formula; space group; functional; remark; result; experimental value
lanthanum magnesium indium selenide (LaMgInSe3); No. 63; r2SCAN+rVV10; -; mean electron mass 0.72 electron masses; -
intermetallic Sc2In3Al; No. 65; r2SCAN; -; theoretical band gap 0.0 eV; -
thallium indium chromium chloride (TlIn2CrCl6); No. 14; r2SCAN+U+rVV10; -; "field gradient Vzz (Tl) 6.94 ×10²¹ V/m²; field gradient's asymmetry (Tl) 0.88; field gradient Vzz (In) 3.47 ×10²¹ V/m²; field gradient's asymmetry (In) 0.59; quadrupole coupling size (In) 64.8 MHz; highest NQR line (In) 10.5 MHz"; -
lithium strontium platinum oxide (LiSr3PtO6); No. 167; r2SCAN; -; "magnetisation 0.078 T; spin polarisation at Fermi level -95 %"; -
Sc6IrCu2; Immm; r2SCAN; -; "mean Bader charge (Ir) -3.39 e; mean Bader charge (Cu) -1.73 e"; -
scandium hafnium titanium nitride (ScHf2Ti3N6); No. 12; r2SCAN; -; "nearest neighbours (Ti–N) 2.13 Å; nearest neighbours (Hf–N) 2.19 Å; nearest neighbours (Sc–N) 2.22 Å"; -
sodium barium manganese fluoride (Na2BaMnF6); No. 146; r2SCAN+U shifted to the HSE06 gap; -; "onset of direct absorption at 1 per μm 6.54 eV; theoretical onset above band gap 1.36 eV; onset of direct absorption at 10 per μm 8.69 eV; direct absorption at 589 nm 0.00 per μm; efficiency of an ideal solar cell 0.5 μm thick by direct absorption 0.0 %"; -
ZrSi2; P6222; r2SCAN; -; "mean Bader charge (Zr) 1.38 e; mean Bader charge (Si) -0.69 e"; -
BaAlB4O8(OH)·H2O; No. 15; r2SCAN; -; "mean Bader charge (Ba) 1.70 e; mean Bader charge (Al) 2.59 e; mean Bader charge (H) 0.63 e; mean Bader charge (B) 2.42 e; mean Bader charge (O) -1.59 e"; -
LaCuTe2; P-421m; HSE06; -; theoretical band gap 1.8 eV; -
intermetallic SrZn2AlSn; No. 107; r2SCAN; -; states at the Fermi level 0.24 per eV per atom; -
cesium nickel manganese sulfide (Cs2NiMnS4); No. 70; r2SCAN+rVV10; -; energy of formation -1.0 eV per atom; -
yttrium platinum germanide (Y3Pt4Ge6); No. 11; r2SCAN; -; "nearest neighbours (Pt–Ge) 2.40 Å; nearest neighbours (Y–Ge) 3.02 Å"; -
Au6In2Sn; C2/m; r2SCAN; -; "interband ε2 (3 eV) 11; interband ε2 (5 eV) 4.5"; -
orthorhombic SnPd; -; r2SCAN; -; "states at the Fermi level per eV per atom of its element (Pd 4d) 0.14; states at the Fermi level per eV per atom of its element (Sn 5s) 0.069; states at the Fermi level per eV per atom of its element (Sn 5p) 0.25"; -
intermetallic Y3CoSn; No. 11; r2SCAN; -; "magnetisation 0.18 T; spin polarisation at Fermi level 61 %"; -
intermetallic Mg5In4Ga; No. 123; r2SCAN; -; "plasma frequency 8.91 eV; rms Fermi velocity 13.5 ×10⁵ m/s; resistivity times mean free path 8.81 ×10⁻¹⁶ Ω m²; lowest plasma frequency 8.20 eV; highest plasma frequency 9.24 eV; resistivity times mean free path along best axis 8.36 ×10⁻¹⁶ Ω m²"; -
bismuth indium telluride (BiIn2Te3); No. 71; r2SCAN+rVV10; metallic, and in good metals electrons carry most of the heat; "bulk over shear modulus 2.36; longitudinal sound speed 3.08 km/s; transverse sound speed 1.60 km/s; mean sound speed 1.79 km/s; Debye temperature 169 K; minimum lattice thermal conductivity 0.35 W/(m K)"; -
Li5IrO6; C2/m; HSE06; -; theoretical band gap 0.3 eV; -
AgAsS2; No. 15; r2SCAN; -; volume 23 Å³ per atom; AgAsS2 (R-3): volume = 21.44 Å³/atom (diffraction)
intermetallic La8Rh3IrAu4; No. 166; r2SCAN; -; "electrons per atom (filled shells, La 5d) 2.1; band centre from the Fermi level (filled shells, La 5d) -2.34 eV; electrons per atom (filled shells, La 4f) 0.2; band centre from the Fermi level (filled shells, La 4f) -2.13 eV; electrons per atom (filled shells, Rh 4d) 8.4; band centre from the Fermi level (filled shells, Rh 4d) -2.42 eV"; -
intermetallic CaLa2Pd4Al3; No. 115; r2SCAN; -; "plasma frequency 3.56 eV; rms Fermi velocity 3.74 ×10⁵ m/s; resistivity times mean free path 16.0 ×10⁻¹⁶ Ω m²; lowest plasma frequency 2.48 eV; highest plasma frequency 3.99 eV; resistivity times mean free path along best axis 12.3 ×10⁻¹⁶ Ω m²"; -
Fe2Tb2Si2C; No. 12; r2SCAN; -; bulk modulus 108 GPa; -
intermetallic Y5Mg; No. 123; r2SCAN; -; "absorption of a small sphere in water (400 to 700 nm) 21 μm²/μm³; absorption of a small sphere in water (700 to 1350 nm) 6.4 μm²/μm³"; -